{"compound": "Sn2GeSi", "space_group": "P-4m2", "system": "at 4.5 GPa", "method": "PBE+D3", "lowest zone-center optical phonon frequency (negative if imaginary) [cm^-1]": 44.21}
{"compound": "tetragonal GaSb (gallium(III) antimonide)", "space_group": "I-4m2, #119", "system": "ε_[110] = -0.75%, uniaxial", "observed": "unstrained GaSb (F-43m): density = 5.6137 g/cm³ (single crystal, 298 K)", "method": "PBEsol", "a-axis lattice constant [Å]": 5.440, "c-axis lattice parameter [Å]": 3.073, "mass density [g/cm^3]": 6.992, "mean nearest-neighbour (NN) spacing [Å]": 2.827, "minimum distance from Sb to its nearest neighbors [Å]": 2.827, "distance from Sb to its farthest first-shell neighbor [Å]": 3.073}
{"compound": "rock-salt caesium fluoride", "space_group": "Fm-3m, #225", "system": "at a pressure of 4 GPa", "method": "r2SCAN+rVV10", "electron effective mass m* [m0]": 0.54}
{"compound": "GeSi2N4", "space_group": "Imma", "method": "PBE0@PBE", "theoretical band gap [eV]": 3.9}
{"compound": "NaCl-type lithium hydride", "system": "under biaxial strain of +1% in the (001) plane", "observed": "unstrained LiH (Fm-3m): highest zone-centre phonon = 592 cm⁻¹ (zone-centre TO phonon)", "method": "PBEsol", "remark": "without LO-TO splitting", "ω_max(Γ) [cm^-1]": 647}
{"compound": "wurtzite beryllium telluride", "space_group": "P63mc, #186", "method": "vdW-DF-C09", "atomic volume [Å³ per atom]": 22}
{"compound": "cubic Li2CdSn", "space_group": "Fm-3m, #225", "method": "PBEsol", "atomic volume [Å³ per atom]": 18}
{"compound": "tetragonal Sr2HfNbO6", "space_group": "P4/mmm, #123", "method": "MACE-MPA-0 (machine-learned potential)", "elastic constant C44 [GPa]": 63.30, "Voigt-Reuss-Hill Poisson ratio ν_VRH": 0.282, "polycrystalline longitudinal elastic wave velocity v_l [km s⁻¹]": 6.490, "polycrystalline transverse sound velocity [km s⁻¹]": 3.577, "Debye characteristic temperature from elastic data [K]": 493.3}
{"compound": "rutile nickelous fluoride", "space_group": "P42/mnm, #136", "system": "+2.4% biaxial (001) strain at constant perpendicular cell length", "method": "PBEsol", "net magnetization [μ_B/atom]": 0.0}
{"compound": "rhombohedral Au5Ga", "space_group": "R32, #155", "system": "under biaxial strain of -1% in the (11-20) plane", "method": "PBEsol", "a-axis lattice constant [Å]": 4.980, "c-axis lattice parameter [Å]": 13.88, "mass density [g/cm^3]": 17.38, "mean nearest-neighbour (NN) spacing [Å]": 2.828, "minimum distance from Ga to its nearest neighbors [Å]": 2.817, "distance from Ga to its farthest first-shell neighbor [Å]": 2.936}
{"compound": "rhombohedral ordered Rb0.5Li0.5I0.5Br0.5", "space_group": "R3m, #160", "method": "SevenNet-l3i5+D3(BJ) (machine-learned potential)", "remark": "without LO-TO splitting", "ω_max(Γ) [cm^-1]": 233}
{"compound": "tetragonal ordered Sn0.5Si0.5O2", "space_group": "I41md, #109", "method": "WC", "theoretical E_g^dir [eV]": 2.358}
{"compound": "trigonal ordered MoSSe0.75Te0.25", "space_group": "P3m1, #156", "method": "GFN1-xTB (tight binding)", "remark": "doubtful: it relaxed to a cell whose proportions differ from the given one's by over 8%", "elastic constant C33 [GPa]": 96.54, "elastic constant C44 [GPa]": 7.44}
{"compound": "trigonal CsAu3O2", "space_group": "P-3m1, #164", "method": "PBE", "lowest zone-center optical phonon frequency (negative if imaginary) [cm^-1]": 18.50, "mean electronic dielectric constant ε_∞": 4.193, "long-wavelength refractive index n_∞ averaged over polarisation directions": 2.048}
{"compound": "hexagonal HgS (mercury(II) sulfide)", "space_group": "P63mc, #186", "system": "-1.5% biaxial (10-10) strain at constant perpendicular cell length", "observed": "unstrained HgS (α (cinnabar), P3121): band gap = 2.03 eV (298 K, direct)", "method": "PBEsol", "theoretical band gap [eV]": 0.0}
{"compound": "orthorhombic CdB4Ge", "space_group": "Pmmm, #47", "method": "PET-MAD-S 1.6 (machine-learned potential)", "atomic volume [Å³ per atom]": 11}
{"compound": "monoclinic PtAg3", "space_group": "P2/m, #10", "method": "MACE-MPA-0 (machine-learned potential)", "formation energy [eV per atom]": 0.0}
{"compound": "tetragonal Cs3TiF7", "space_group": "P4/mbm, #127", "system": "under biaxial strain of -1.2% in the (001) plane", "method": "PBE", "strain energy [meV per atom]": 0.519, "mean in-plane stress (negative in compression) [GPa]": -0.314}
{"compound": "YSc6N7", "space_group": "R-3m", "system": "-0.5% biaxial strain in the (0001) plane", "method": "PET-OMat-S (machine-learned potential)", "strain energy [meV per atom]": 0.835, "mean in-plane stress (negative in compression) [GPa]": -2.240}
{"compound": "MgSnN2", "space_group": "P3m1", "method": "LDA", "formation energy [eV per atom]": -0.5}
{"compound": "monoclinic GeO2 (germanium(IV) oxide)", "space_group": "Cc, #9", "system": "under biaxial strain of -0.75% in the (001) plane", "observed": "unstrained GeO2 (rutile, P42/mnm): band gap = 4.68 eV (10 K, optical absorption)", "method": "LDA", "theoretical E_g^dir [eV]": 3.237}
{"compound": "monoclinic ordered Mg0.5Cd0.25Zn0.25Se", "space_group": "Pm, #6", "system": "ε_[100] = -1%, uniaxial", "method": "revPBE", "strain energy [meV per atom]": 0.545, "tension-positive uniaxial stress [GPa]": -0.616}
{"compound": "orthorhombic ordered Si0.5Ge0.5", "space_group": "Pmma, #51", "system": "under biaxial strain of +1.2% in the (100) plane", "method": "PW91", "strain energy [meV per atom]": 3.389, "mean in-plane stress (negative in compression) [GPa]": 2.018}
{"compound": "6H-SiC", "space_group": "P63mc", "system": "started as P63mc", "observed": "formation enthalpy = -65.2 kJ/mol (6H, 298 K)", "method": "LAK", "remark": "doubtful: it includes the strain energy of another functional's geometry", "formation energy [eV per atom]": -0.3}
{"compound": "rhombohedral Mn2CoNiSb2", "space_group": "R3m, #160", "system": "at a pressure of 6 GPa", "method": "SevenNet-0 (machine-learned potential)", "atomic volume [Å³ per atom]": 16}
{"compound": "orthorhombic ordered Zr0.75Ti0.25O2", "space_group": "Pmm2, #25", "method": "PBEsol", "remark": "doubtful", "electron effective mass m* [m0]": 2.56}
{"compound": "CuPt-ordered GaAs0.5Sb0.5", "space_group": "R3m, #160", "method": "LDA", "atomic volume [Å³ per atom]": 25}
{"compound": "monoclinic SnSi2O6", "space_group": "C2, #5", "system": "ε_[100] = -1.5%, uniaxial", "method": "PBE0@PBE", "theoretical band gap [eV]": 5.8}
{"compound": "hexagonal TiMoN2", "space_group": "P-6m2, #187", "method": "PBEsol", "a-axis lattice constant [Å]": 2.867, "c-axis lattice parameter [Å]": 5.340, "mass density [g/cm^3]": 7.508, "mean nearest-neighbour (NN) spacing [Å]": 2.124}
{"compound": "tetragonal TiNbN2", "space_group": "P4/mmm, #123", "system": "ε_[110] = +0.5%, uniaxial", "method": "PBE", "a-axis lattice constant [Å]": 3.076, "c-axis lattice parameter [Å]": 4.331, "mass density [g/cm^3]": 6.839, "mean nearest-neighbour (NN) spacing [Å]": 2.166, "minimum distance from Ti to its nearest neighbors [Å]": 2.166, "distance from Ti to its farthest first-shell neighbor [Å]": 2.181}
{"compound": "GeSi7C8", "space_group": "P3m1", "system": "-1% uniaxial strain along [0001]", "method": "PBE0@PBE", "theoretical band gap [eV]": 3.6}
{"compound": "NdAlGe", "space_group": "I41md", "observed": "a = 4.226, c = 14.604 Å (tetragonal LaPtSi type, 20 K, neutron powder diffraction)", "method": "LDA", "mass density [g/cm^3]": 6.394, "mean nearest-neighbour (NN) spacing [Å]": 2.671, "a-axis lattice constant [Å]": 4.163, "c-axis lattice parameter [Å]": 14.62, "⟨d_NN⟩ (Nd site, 12-fold coordination) [Å]": 3.192}